Benchmark for Nb3B3C (Cmcm)

Volume
- calculated, PBE: 10.53 Å³/atom
- calculated, r²SCAN: 10.48 Å³/atom
- calculated, r²SCAN+rVV10: 10.44 Å³/atom
- expt.: 10.47 Å³/atom (diffraction)